Calculated properties

[MACE-MPA-0 (machine-learned potential)] La3Bi2S in P-3m1: heat of formation = -1.38 eV per atom
[DFT (PBEsol)] Cd4SSe2Te in I-42m, (100) surface plane, 12.2 Å film (remark: doubtful: the cell's symmetry or starting geometry may have kept it from a lower structure): E_vac − E_CBM = 4.47 eV
[HSE12] KNa2VO4, (100) thin film, about 14 Å thick (on the ordered crystal's own axes): calculated band gap = 5.50 eV
[PET-OMat-S (machine-learned potential)] orthorhombic Fe3B in Pnma: heat of formation = -0.21 eV per atom
[r2SCAN meta-GGA] Ba2TiS3Se in Immm: average volume per atom = 26.7 Å^3/atom
[HSE06 hybrid DFT] Cu2SO5 in C2/m: calculated maximum gap around the Fermi energy = 1.921 eV, calculated highest occupied to lowest unoccupied eigenvalue gap = 1.845 eV, largest local spin magnetic moment μ_spin = 0.750 μ_B [measured: ordered moment 0.86 μB (monoclinic dolerophanite, for Cu, 1.5 K, neutron powder diffraction)]
[DFT-LDA] TiIrCoSi in F-43m, (110) surface, 8.3 Å film (remark: not the ground state; doubtful: it includes the strain energy of another functional's geometry): surface energy σ = 1.88 J/m^2
[SOGGA] Hf6N5 in C2/m, (110) surface, 4.6 Å film: calculated band gap = 0.00 eV
[HSE06 hybrid DFT] Sc2Ni2Zn, (010) thin film, about 8 Å thick (on the ordered crystal's own axes), with Ir for the outermost Ni: WF = 3.84 eV
[r2SCAN meta-GGA] ordered Ge0.75Si0.25 in Pmc21, Al_Ge center (site 3 of 3), 1 in 24: ΔE_sub = 0.45 eV
[HSE06 hybrid DFT] fluorite-type PtSn2 in Fm-3m, (311) surface plane, 7.8 Å film (remark: doubtful: it includes the strain energy of another functional's geometry): surface energy σ = 0.80 J/m^2
[HSEsol] ordered Hf0.8Zr0.2C in I4/m: calculated band gap = 0.00 eV